With r2SCAN, we obtain for cubic NSc a mean atomic volume of 11.5 Å³ per atom. As measured, it has a volume of 11.46 Å³/atom (diffraction). Calculations on tetragonal AgIn2LiSe4 in I-4, #82 with PET-OMat-S (machine-learned potential) yield a mean atomic volume of 28.0 Å³ per atom. Calculations on monoclinic CuGaO8W2 in P2, #3 (+1.5% (001) biaxial strain) with PET-MAD-S 1.6+D3(BJ) (machine-learned potential) yield a mean atomic volume of 10.8 Å³ per atom. With MACE-MPA-0 (machine-learned potential), we obtain for monoclinic AlGaO6Sc2 in Cm, #8 a mean atomic volume of 11.3 Å³ per atom. With rev-vdW-DF2, we obtain for orthorhombic AsO4P in Pnma, #62 (-2% (100) biaxial strain) a mean atomic volume of 12.3 Å³ per atom. In the lab, unstrained AsO4P (Pnma) shows a volume of 12.71 Å³/atom (diffraction). Calculations on orthorhombic GeO4Sn in Cmmm, #65 (+1% (001) biaxial strain) with CHGNet 0.3.0 (machine-learned potential) yield a mean atomic volume of 11.3 Å³ per atom. With LDA, we obtain for monoclinic Cl4Zr in P2/c, #13 (+1.5% (010) biaxial strain) a mean atomic volume of 25.3 Å³ per atom. Experimentally, unstrained Cl4Zr (P2/c) has a volume of 27.82 Å³/atom (diffraction). With EAM (force field), we obtain for cubic CoFe in Fd-3m, #227 a mean atomic volume of 11.3 Å³ per atom. In experiments on CoFe (Pm-3m), the volume is 11.66 Å³/atom (diffraction). With r2SCAN+D3(BJ)-ATM, we obtain for rhombohedral Al2NP in R3m, #160 (-0.8% axial strain in the [1-100] direction) a mean atomic volume of 14.8 Å³ per atom. Calculations on orthorhombic LaMg6Pd in Amm2, #38 (at 1.5 GPa) with SevenNet-0 (machine-learned potential) yield a mean atomic volume of 22.7 Å³ per atom. Calculations on tetragonal HfO2 (at 2 GPa) with PBE yield a mean atomic volume of 11.1 Å³ per atom. Measurements on HfO2 (P21/c) at ambient pressure find a volume of 11.53 Å³/atom (diffraction). Calculations on trigonal NNbTa in P3m1, #156 (+1% axial strain in the [0001] direction) with PET-OMAD-S (machine-learned potential) yield a mean atomic volume of 13.3 Å³ per atom. With MACE-MPA-0 (machine-learned potential), we obtain for HfTi3Si4 in Pm (+2.4% uniaxial strain along [001]) a mean atomic volume of 15.5 Å³ per atom. Calculations on monoclinic C2GePb3 in Cm, #8 with PBEsol yield a mean atomic volume of 22.2 Å³ per atom. Calculations on 4H-CSi (-4.5% (0001) biaxial strain) with Vashishta (force field) yield a mean atomic volume of 9.7 Å³ per atom. In the lab, unstrained CSi (24-layer polytype, R3m) shows a volume of 10.37 Å³/atom (diffraction). Calculations on MoWO6 in P4mm (+0.75% biaxial strain in the (001) plane) with PET-MAD-S 1.6 (machine-learned potential) yield a mean atomic volume of 14.2 Å³ per atom.